Calculations on CdHg2ZnTe4 [Pmm2] with mBEEF (remark: doubtful: the gap is so narrow that the bands may be inverted) yield a hole effective mass (harmonic mean over directions) of 0.058 m_e. Calculations on In2AlGa2P4As [Cm] with HSE (remark: doubtful: it includes the strain energy of another functional's geometry) yield an E_mix (ref. In2Al3P4As and In2Ga3P4As, both Imm2) of -0.938 meV atom⁻¹. With PET-OMat-S+D3(BJ) (machine-learned potential), we obtain for Ag2CO3 [P21/m] (+1.5% biaxial strain in the (010) plane, other dimensions held) a strain energy per atom of 2.334 meV atom⁻¹ and a mean in-plane stress σ∥ (positive = tensile) of 1.893 GPa. With HSE, we obtain for PbCuAgGeS3Se [P1] an isotropic aggregate VS of 1.410 km s⁻¹ and a Debye temperature (elastic) of 162.5 K. Calculations on KNaSe [F-43m] with LDA yield a Debye temperature (elastic) of 197.6 K. With r²SCAN, we obtain for WMnFeAl [F-43m] (biaxial ε∥ = +1%, (001) plane) a ρ of 10.71 g/cc, an average nearest-neighbor distance of 2.530 Å, a minimum first-shell coordination distance d_min of W of 2.530 Å, a largest W–ligand distance in the first coordination shell of 2.530 Å and a strain perpendicular to the (001) plane of -0.639 %. Calculations on Cd2HgZnSe3S [Pmm2] with MACE-MPA-0 (machine-learned potential) yield a bulk modulus B of 44 GPa. Calculations on Fe2CoIr6 [P-31m] (+4.5% biaxial strain in the (0001) plane, other dimensions held) with WC yield a total magnetic moment per atom of 0.80 μB/atom. Calculations on CsRb3Pd2Te4 [C2] with optB88-vdW (remark: doubtful: it includes the strain energy of another functional's geometry) yield an E_mix (ref. Cs2PdTe2 and Rb2PdTe2, both Immm) of 3.564 meV atom⁻¹. With LDA, we obtain for MgMoIr2 [P4/mmm] a mean density of states in a window of roughly ±0.2 eV centred on EF of 0.567 states/eV per atom and an average electron speed at the Fermi level of 5.962 10⁵ m/s. Calculations on TcPd2PtO6 [Cmmm] with HSE yield a computed energy gap of 0.00 eV. With HSE, we obtain for V4InC2Sb [P-6m2] a computed energy gap of 0.00 eV. Calculations on BePbN2 [I-42d] (on the lattice of BeGeN2) with HSE yield a computed Eg^dir of 1.616 eV. With rVV10, we obtain for WSn2SSe5 [P3m1] a bulk modulus B of 38 GPa. With PBEsol+U, we obtain for rhombohedral BaTiO3 [R3m] (biaxial ε∥ = +0.8%, (0001) plane) (remark: doubtful) a V/N of 12.9 A^3/atom. In the lab, unstrained BaTiO3 (R3m) shows a volume of 12.85 Å³/atom (diffraction). With r2SCANh, we obtain for MgAl2GeN4 [I-42m] a computed energy gap of 4.68 eV. With GGA-PBEsol, we obtain for Sn2PbSSeTe [I4mm] a computed Eg^dir of 0.330 eV. With r2SCAN-L, we obtain for AlZn3 [R-3m] (+3% biaxial (0001) strain at constant perpendicular cell length) (remark: doubtful) a strain energy per atom of 14.66 meV atom⁻¹. With DSH, we obtain for ZnCdGeSe4 [I-4] a computed Eg^dir of 2.942 eV. Calculations on Ca2Au2PSb [P3m1] (at 1 GPa) with HSE yield a V/N of 22.9 A^3/atom. With rev-vdW-DF2, we obtain for InAg6Al [P4/mmm] a mean density of states in a window of roughly ±0.2 eV centred on EF of 0.293 states/eV per atom. Calculations on PbAt2 [P6_3mc] (under uniaxial strain of +2.4% in the [11-20] direction, other dimensions fixed) with r2SCAN+rVV10 yield an average nearest-neighbor distance of 3.319 Å, a minimum first-shell coordination distance d_min of Pb of 3.319 Å and a largest Pb–ligand distance in the first coordination shell of 3.327 Å. Calculations on TiTa2Si6 [C222] with GGA-PBEsol yield a V/N of 14.1 A^3/atom. Calculations on antiperovskite Cr3GaN with LDA yield a heat of formation of -0.44 eV atom⁻¹.